Computed values

Task: estimate the r²SCAN result for rhombohedral TlInO2 (R-3m, #166).
Answer: formation enthalpy -1.34 eV per atom

Q: What does r²SCAN give for Ti2Au2C (P-3m1)?
A: The formation enthalpy is -0.64 eV per atom.

Task: estimate the r²SCAN result for monoclinic ordered Ta4Se0.5S0.5 (P2_1/m, #11).
Answer: formation enthalpy -0.29 eV per atom

Task: estimate the r²SCAN result for Y2Bi12PtRuO24 (R-3).
Answer: formation enthalpy -1.49 eV per atom

Q: What does r²SCAN give for trigonal Ca2Y2Hf4N7 (P-3m1, #164)?
A: The formation enthalpy is -1.66 eV per atom.

Q: What does r²SCAN give for MgBe19S20 (Cc)?
A: The formation enthalpy is -1.16 eV per atom.

Task: estimate the r²SCAN result for monoclinic WAl4 (Cm, #8).
Answer: formation enthalpy -0.15 eV per atom

In experiments on As4O6 (Fd-3m), the formation enthalpy is -657.1 kJ/mol for As2O3.
Q: What does r²SCAN give for arsenolite (arsenic trioxide)?
A: The formation enthalpy is -1.26 eV per atom.

Q: What does r²SCAN give for monoclinic CmTi2O6 (C2/m, #12)?
A: The formation enthalpy is -3.21 eV per atom.

Q: What does r2SCAN+rVV10 give for rhombohedral BaMgSbCl (R-3m, #166)?
A: The formation enthalpy is -1.71 eV per atom.

Q: What does r²SCAN give for Pb4Zr3TiO12 (Pm)?
A: The formation enthalpy is -2.66 eV per atom.

Q: What does r²SCAN give for rhombohedral Hf3C2S2 (R-3m, #166)?
A: The formation enthalpy is -1.30 eV per atom.

Q: What does r²SCAN give for cubic La3Mg3HfNbO12 (Ia-3, #206)?
A: The formation enthalpy is -3.43 eV per atom.

Task: estimate the r²SCAN result for tetragonal K2MgSiTe4 (I-42m, #121).
Answer: formation enthalpy -0.88 eV per atom

Q: What does r²SCAN give for orthorhombic Ba2Cu3Ag (Imm2, #44)?
A: The formation enthalpy is -0.05 eV per atom.

Q: What does r²SCAN give for orthorhombic GaReO5 (P2_12_12_1, #19)?
A: The formation enthalpy is -1.73 eV per atom.

Q: What does r²SCAN give for tetragonal Ti5NiCd2 (P4mm, #99)?
A: The formation enthalpy is -0.13 eV per atom.

Measurements on GaAs (zincblende, F-43m) find a formation enthalpy of -74 kJ/mol.
Q: What does r2SCAN+rVV10 give for 4H-GaAs (P63mc)?
A: The formation enthalpy is -0.43 eV per atom.

Q: What does r²SCAN give for Hf5Ni21Pt5Te10 (I4)?
A: The formation enthalpy is -0.35 eV per atom.

Q: What does r²SCAN give for rhombohedral HfVO3 (R-3, #148)?
A: The formation enthalpy is -3.10 eV per atom.

Q: What does r2SCAN+rVV10 give for SrFe2OS2 (Pmmn)?
A: The formation enthalpy is -1.50 eV per atom.

Task: estimate the HSE result for orthorhombic CsLaMgTe2S (Cmc2_1, #36).
Answer: formation enthalpy -1.62 eV per atom

Task: estimate the r²SCAN result for trigonal Rb6Pb6Ti4Si2O21 (P-31m, #162).
Answer: formation enthalpy -2.38 eV per atom

Task: estimate the r²SCAN result for trigonal Cu4ScSe4 (P-3m1, #164).
Answer: formation enthalpy -0.62 eV per atom

Q: What does GGA-PBEsol give for tetragonal KPt4CdB2 (I-42m, #121)?
A: The formation enthalpy is -0.24 eV per atom.

Task: estimate the r²SCAN result for trigonal EuTa7O19 (P321, #150).
Answer: formation enthalpy -3.14 eV per atom

Task: estimate the GGA-PBEsol result for tetragonal Li2HfGe2 (I4/mmm, #139).
Answer: formation enthalpy -0.39 eV per atom

Q: What does r²SCAN give for monoclinic Cu2V2Mo7S18 (C2/m, #12)?
A: The formation enthalpy is -0.93 eV per atom.

Q: What does r²SCAN give for Pr2Ni2I (P63/mmc)?
A: The formation enthalpy is -0.74 eV per atom.

Task: estimate the r2SCAN+rVV10 result for orthorhombic Ba5P9 (Fdd2, #43).
Answer: formation enthalpy -1.06 eV per atom

In experiments on LaH2 (Fm-3m), the formation enthalpy is -208 kJ/mol (roughly).
Task: estimate the r²SCAN result for fluorite-type LaH2 (Fm-3m) (no spin).
Answer: formation enthalpy -0.74 eV per atom

When FePd3 (Pm-3m) is measured, the formation enthalpy is -63.99 kJ/mol, or -0.1658 eV/atom (high-temperature direct synthesis calorimetry).
Q: What does r²SCAN give for tetragonal FePd3 (P4/mmm, #123)?
A: The formation enthalpy is -0.14 eV per atom.